First-principles data

tetragonal AgAlHg$_2$Te$_4$ (space group I$\bar{4}$, #82) | DFT (r2SCAN) | formation energy from the elements -0.31 eV/atom
ilmenite-type MgO$_3$Sn | DFT (r2SCAN) | clamped-ion dielectric permittivity ε(∞) 3.57 | frequency of the lowest-lying optical mode 160 1/cm | ω$_{max}$(Γ) with LO–TO splitting 693 1/cm
trigonal HfN$_2$Zn (space group P3m1, #156) | DFT (r2SCAN) | interband spacing to the next-higher band at the electron band edge 2.07 eV | closest approach in energy of the top valence band to the next lower band around the VBM 0.00 eV | effective hole mass m$_h$* along the direction of smallest mass 0.44 m0 | hole effective mass in the heaviest direction 1.61 m0 | magnitude of the exchange splitting of the valence band edge 0.00 eV | vertical energy spacing from the valence band edge to the next band below 0.00 eV
SrIrIn5 (space group P4/mmm) | Meep, on r²SCAN | extinction ratio of the wire-grid polariser at a wavelength of 193 nm 12.3 dB | WGP transmittance at 193 nm 26 %
RbZnAuS2 (space group Cccm) | DFT (r2SCAN) | bulk modulus B 27 GPa
monoclinic Ca$_2$NbO$_6$Sc (space group P2$_1$/c, #14), temperature: 300 | DFT (r2SCAN) | lattice contribution to the thermal conductivity at 300 K, maximized over direction (Boltzmann equation, r2SCAN functional) 5.26 W/mK | Tr(κ$_L$)/3 of the isotopically pure material at 300 K (BTE, r2SCAN functional) 5.01 W/mK | Γ$_{4ph}$/Γ$_{total}$ of heat-carrying phonons at 300 K (r2SCAN, BTE) 10.4 % | phonon MFP at 50% of cumulative κ$_L$ at 300 K from the Boltzmann transport equation with r2SCAN 26.6 nm | a-axis lattice thermal conductivity at 300 K (r2SCAN, phonon BTE) 5.01 W/mK | r2SCAN lattice thermal conductivity κ$_L$ in the b direction at 300 K from the phonon Boltzmann equation 4.74 W/mK
AgZn2InSe4 (space group I-42m) | strained cells' levels (r²SCAN, without spin-orbit coupling) | electron deformation potential 5.1 eV
Ag6IrF12 (space group R-3) | DFT (r2SCAN) (remark: the magnetic order is undecided) | maximum on-site magnetic moment 0.50 Bohr magnetons | magnetic polarization J 0.12 T | unsigned degree of spin polarisation at E$_F$ 100 %
PdCu5Ga2 (space group Pbam), (021) surface | DFT (r2SCAN) | specific surface energy 1.45 J/m2
rhombohedral AsBi$_3$Te$_6$ (space group R3m, #160) | r²SCAN+D4 | bulk modulus B 28 GPa
hexagonal AgNiTh (space group P$\bar{6}$2m, #189) | DFT (r2SCAN) | formation energy from the elements -0.26 eV/atom
monoclinic LiNd$_2$S$_3$ (space group C2/m, #12) | DFT (r2SCAN) (remark: 4f moments left out) | net magnetic moment μ 0.00 μB/atom
trigonal MgO$_9$Sr$_3$Ta$_2$ (space group P$\bar{3}$m1, #164) | DFT (r2SCAN) | G-modulus 95 GPa | tensile modulus 236 GPa
hexagonal NNi$_3$ | phonons alone in r²SCAN, at 300 K | electronic mean free path ℓ at T = 300 K from r²SCAN, with any spin–orbit coupling correction included 6.1 nm | intrinsic (phonon-limited) resistivity ρ at 300 K 28.67 μΩ-cm; vs experiment: NNi3 (hexagonal, P6322): resistivity 75 μΩ cm
tetragonal Ge$_{10}$Rh$_4$Tm$_5$(310) (space group P4/mbm, #127) | DFT (r2SCAN) | vacuum work function 4.56 eV
MgZn2S3 (space group Cmc21) | G₀W₀@r²SCAN, before the exciton | theoretical G0W0 band gap without excitonic effects 4.33 eV
TiV2C (space group Cmcm) | DFT (r2SCAN) | D$_{calc}$ 5.87 g cm⁻³ | signed distance to the hull of all other phases (positive above) 85 meV per atom | E$_{coh}$ 5.85 eV/atom | density of states at the Fermi level 0.69 per eV per atom
monoclinic Cs$_2$GeTe$_3$ (space group C2/m, #12) | r²SCAN+rVV10 | volume 44.0 Å³ per atom
scheelite-type SrMoO4 (space group I41/a) | r²SCAN+U | volume 14.6 Å³ per atom; vs experiment: volume 14.59 Å³/atom (diffraction)
stannite Cu2CdSiTe4 (space group I-42m) | r²SCAN+rVV10 | D$_{calc}$ 5.85 g cm⁻³ | signed distance to the hull of all other phases (positive above) 8 meV per atom | E$_{coh}$ 3.24 eV/atom; vs experiment: density 5.8811 g/cm³ (tetragonal, calculated from X-ray cell)
PuNi4 (space group C2/m) | DFT (r2SCAN) | volume 13.6 Å³ per atom; vs experiment: volume 13.89 Å³/atom (diffraction)
trigonal Li$_2$S$_2$Zn (space group P3m1, #156) | r²SCAN+rVV10 | formation energy from the elements -1.26 eV/atom
trigonal Mn$_2$O$_8$V$_3$ (space group P31c, #159) | r²SCAN+U | G-modulus 48 GPa | tensile modulus 129 GPa
monoclinic Ca$_2$NaO$_6$Os (space group P2$_1$/c, #14) | r²SCANh | volume 12.3 Å³ per atom
orthorhombic As$_6$Ca$_5$Ga$_2$ (space group Pbam, #55) | DFT (r2SCAN) | volume 23.9 Å³ per atom; vs experiment: volume 23.90 Å³/atom (diffraction)
tetragonal O$_7$Ra$_3$Ru (space group P4/mbm, #127) | DFT (r2SCAN) | G-modulus 30 GPa | tensile modulus 79 GPa
tetragonal Ga$_2$Se$_5$ (space group I4/m, #87), gap: HSE06, wavelength: 800, thickness: 500 | r²SCAN+rVV10 | theoretical Kane energy at the minimum direct band gap 2.19 eV
orthorhombic Be$_2$S$_3$Zn (space group Fdd2, #43) | Boltzmann equation in r²SCAN+rVV10 | wave-like tunneling fraction of the lattice thermal conductivity at 300 K from the Boltzmann transport equation with r2SCAN 1.00 % | average frequency-normalised phonon linewidth at 300 K (Boltzmann transport, r2SCAN) 0.60 % | mean κ$_{lat}$ at T = 300 K obtained by solving the phonon Boltzmann equation with r2SCAN force constants 20.54 W/mK
trigonal Cl$_3$P$_2$Y$_4$ (space group P$\bar{3}$m1, #164) | vdW-DF-cx | formation energy from the elements -1.94 eV/atom
orthorhombic Ca$_2$CuNi$_2$ (space group Immm, #71) | DFT (r2SCAN) | imaginary part of the interband dielectric function averaged over 800–2500 nm 29.6 | ⟨σ$_{abs}$⟩/V over the 700–1350 nm band for a small sphere in H₂O 6.5 μm² per μm³ | ⟨σ$_{abs}$⟩/V over the 400–700 nm band for a small sphere in H₂O 18.1 μm² per μm³
cubic ordered Ga$_{0.25}$Al$_{0.75}$As (space group P$\bar{4}$3m, #215) | HSEsol | ε$_s$ 10.7
MgPd2 (space group Pnma) | anisotropic Eliashberg theory in r²SCAN | anisotropic Eliashberg T$_c$ (r2SCAN) 0.0 K